Simulation summary

Task: estimate the r2SCAN result for a neutral zirconium vacancy (VZr) in Zr2TiGeO8 (#12) (36-atom simulation cell, with respect to the elemental phases).
Answer: energy of formation 16.48 eV

Q: What does BEEF-vdW give for the (10-10) surface of SrSiV2O8 (P-3) (9.2 Å film)?
A: The E_vac − E_VBM is 8.59 eV.

Task: estimate the SevenNet-l3i5 (machine-learned potential) result for Cs3AgAuI (C2/c).
Answer: Γ-point frequency of the computational cell's topmost phonon branch 67.42 1/cm and ΔH_mix relative to Cs3Au2I (C2/c) and Cs3Ag2I (C2/c) -2.762 meV per atom

Q: What does MS0 give for a neutral indium vacancy (VIn) in In4GaNAs4 (#82) (supercell size: 30 atoms)?
A: The calculated gap between the highest occupied and lowest unoccupied levels is 0.000 eV.

Q: What does HISS give for the (100) surface plane of SrTeO4 (#60) (film thickness 8.4 Å)?
A: The calculated direct band gap is 4.061 eV.

Q: What does PBEsol give for SrCaRuGa (#6)?
A: The DOS within ~0.4 eV of EF is 0.681 states/eV per atom and the ΔH_mix relative to Sr2RuGa (R3m) and Ca2RuGa (R3m) is 4.715 meV per atom.

Task: estimate the HSE06 result for the (10-10) surface plane of Sc4Pd2AuGa (#166) (film thickness 4.0 Å) (remark: doubtful: it includes the strain energy of another functional's geometry).
Answer: surface energy σ 1.42 J/m²

Task: estimate the rVV10 result for NbPtS2Se2 (Pm).
Answer: lowest optical phonon frequency at Γ (imaginary shown as negative) 85.51 1/cm

Task: estimate the r²SCAN+D3(BJ)+SOC result for HfZr3NbN5 (I4mm).
Answer: DOS within ~0.4 eV of EF 0.344 states/eV per atom

Q: What does optPBE-vdW give for cadmium on the zinc site (CdZn) in Y3Zn (#123) (site fraction 1/8) (remark: doubtful: it includes the strain energy of another functional's geometry)?
A: The energy of substitution is 0.17 eV.

Q: What does HSE06 give for zirconium on the titanium site (ZrTi) (6-fold site) in Ti2Co (#227) (site fraction 1/16)?
A: The energy of substitution is 0.23 eV.

Task: estimate the optB88-vdW result for copper on the niobium site (CuNb) (site 2 of 2) in NbSe2 (#194) (site fraction 1/12) (remark: doubtful: it includes the strain energy of another functional's geometry).
Answer: energy of substitution 3.58 eV

Task: estimate the HSE06 result for Mg5BeNiO8 (#71).
Answer: me* 0.90 m₀

Q: What does rVV10 give for the (11-20) surface plane of CaGeSeO6 (#149) (film thickness 7.3 Å)?
A: The calculated direct band gap is 2.198 eV.

Q: What does r²SCAN+rVV10 give for neutral antisite silicon on the gallium sublattice (SiGa) (4-fold site) in La2Pd4Ga3Si (#21) (supercell size: 30 atoms)?
A: The DOS within ~0.4 eV of EF is 0.536 states/eV per atom.

Q: What does PBEsol give for titanium on the scandium site (TiSc) (next to 4 Ni, 1 Pd and 3 Zn) in Sc4PdNi2Zn (#166) (site fraction 1/16)?
A: The energy of substitution is 0.39 eV.

Q: What does r2SCAN give for elpasolite Cs2NaLaCl6 (#225)?
A: The formation energy per atom is -2.47 eV per atom.
In the lab, Cs2NaLaCl6 (Fm-3m) shows a formation enthalpy of -2391 kJ/mol, or -2.478 eV/atom (ideal cryolite (elpasolite), cubic, single crystal, 298 K, solution calorimetry with thermochemical cycle).

Q: What does PET-OMAD-S (machine-learned potential) give for Y5PdIn4 (#123)?
A: The V/N is 24.5 Å3/atom.

Q: What does revTPSS give for Ag3AuAl4O8 (Imm2) (remark: doubtful: it includes the strain energy of another functional's geometry)?
A: The formation energy per atom is -1.97 eV per atom.

Task: estimate the r2SCAN result for Au2Cu3Al2 (#12).
Answer: calculated energy band gap 0.00 eV

Q: What does rev-vdW-DF2 give for Sr2NiCuAs2 (#187) (remark: doubtful)?
A: The DOS within ~0.4 eV of EF is 0.395 states/eV per atom.

Task: estimate the r²SCAN+rVV10 result for Fe substituting for Sn (next to 6 Te) in ZrSnS2Te2 (P3m1) (1 in 8).
Answer: energy of substitution 0.16 eV

Task: estimate the r²SCAN+SOC result for the (110) surface plane of Ti3Ru (#225) (film thickness 4.4 Å).
Answer: magnetization M 0.72 μB per atom

Task: estimate the PBEsol result for the neutral carbon self-interstitial (C_i) in Ti4GeC2P (#187) (supercell size: 32 atoms).
Answer: DOS within ~0.4 eV of EF 0.344 states/eV per atom

Q: What does r2SCAN give for the (110) surface of Zr3Ni2Si4 (C2/m) (10.8 Å film)?
A: The work function Φ is 3.67 eV.

Q: What does HISS give for magnesium on the indium site (MgIn) in Zr2InC (#166) (site fraction 1/7)?
A: The DOS within ~0.4 eV of EF is 0.269 states/eV per atom.

Q: What does HSE06 give for the (110) surface of CoPt8 (I4/mmm) (17.5 Å film) (remark: doubtful: it includes the strain energy of another functional's geometry)?
A: The surface energy σ is 1.98 J/m².

Task: estimate the PBEsol result for neutral nitrogen at an interstitial site (N_i) in Fe9PtPdNi (#38) (24-atom simulation cell, with respect to the elemental phases).
Answer: energy of formation -1.20 eV

Q: What does PET-OMat-S (machine-learned potential) give for Y3Pt2Ga4 (#12)?
A: The Voigt–Reuss–Hill shear modulus is 44.12 GPa, the Young's modulus E in the Hill approximation is 113.5 GPa, the Poisson's ratio (Voigt–Reuss–Hill average) is 0.287, the longitudinal wave velocity of the polycrystalline aggregate is 4.165 km/s, the vt (polycrystal) is 2.278 km/s and the Debye temperature from elastic constants is 277.2 K.

Q: What does HSE06 give for Y2SiMoO8 (#5)?
A: The calculated largest gap near EF is 3.695 eV and the calculated gap between the highest occupied and lowest unoccupied levels is 3.695 eV.

Task: estimate the r2SCAN result for a neutral arsenic vacancy (VAs) in YAsTe (#129) (supercell size: 48 atoms).
Answer: DOS within ~0.4 eV of EF 0.330 states/eV per atom

Task: estimate the r²SCAN+D3(BJ)-ATM result for LaScZn2 (P4/mmm).
Answer: DOS within ~0.4 eV of EF 0.851 states/eV per atom